{"compound": "TiW", "space_group": "Cmmm, #65", "system": "+1% biaxial strain in the (010) plane", "method": "DFT (PBE)", "frequency of the lowest Γ-point optical mode (negative values denote imaginary frequencies) [cm-1]": 143.6}
{"compound": "LiAgMn2O4", "space_group": "P2/m", "system": "spins alternating (001) planes", "method": "DFT (PBE)", "volumetric mass density [g/cm³]": 5.413, "mean nearest-neighbour distance [Å]": 1.999}
{"compound": "Co3PtNi4Si4", "space_group": "Pm", "method": "SevenNet-0 (machine-learned potential)", "formation enthalpy [eV atom⁻¹]": -0.54}
{"compound": "KCrSe₂", "space_group": "R3̄m, #166", "system": "+1.5% biaxial strain in the (0001) plane", "method": "DFT (PBE)", "a [Å]": 3.918, "unit-cell parameter c [Å]": 22.02, "volumetric mass density [g/cm³]": 4.239, "mean nearest-neighbour distance [Å]": 2.775, "shortest center-to-vertex distance in the Se coordination polyhedron [Å]": 2.608, "maximum first-shell bond length around selenium [Å]": 2.608, "measured": "unstrained KCrSe2 (R-3m): a = 3.801, c = 22.056 Å (single crystal, 100 K, single-crystal X-ray diffraction)"}
{"compound": "germanium(II) selenide (GeSe)", "system": "two-dimensional crystal", "method": "DFT (PBE)", "remark": "doubtful", "electron affinity χ [eV]": 3.77}
{"compound": "WSiC₂", "space_group": "P3m1, #156", "system": "+2.25% biaxial strain in the (0001) plane, other dimensions held", "method": "PBEsol+SOC", "density of states within about 0.2 eV of the Fermi energy [states/eV per atom]": 0.259, "mean Fermi velocity ⟨vF⟩ [10⁵ m/s]": 4.503}
{"compound": "cinnabar mercury(II) telluride", "method": "PET-OMAD-S+D3(BJ) (machine-learned potential)", "cell volume per atom [Å^3/atom]": 27.6, "measured": "HgTe (F-43m): volume = 33.85 Å³/atom (diffraction)"}
{"compound": "ScGa₂AlN₄", "space_group": "P4̄2m, #111", "method": "DFT (PBEsol)", "directionally averaged hole effective mass (harmonic mean) [m_e]": 1.618, "G_VRH [GPa]": 74.30, "E_VRH [GPa]": 195.4, "elastic stiffness constant C11 [GPa]": 238.0, "elastic stiffness constant C12 [GPa]": 149.8}
{"compound": "Sc₅GaN₆", "space_group": "P4/mmm, #123", "system": "on the lattice of Sc5InN6", "method": "DFT (PBE)", "calculated energy gap [eV]": 0.18}
{"compound": "hexagonal boron nitride", "method": "DFT-LDA", "remark": "doubtful", "directionally averaged hole effective mass (harmonic mean) [m_e]": 0.888}
{"compound": "BiSbSeTe₂", "space_group": "Cm, #8", "system": "+4.5% biaxial strain in the (001) plane, other dimensions held", "method": "r²SCAN+D3(BJ)", "strain energy [meV/atom]": 23.21, "mean in-plane stress σ∥ (positive = tensile) [GPa]": 2.243}
{"compound": "Mo₃SnS₅Se₃", "space_group": "P3m1, #156", "method": "PET-OMAD-S+D3(BJ) (machine-learned potential)", "formation enthalpy [eV atom⁻¹]": -0.70}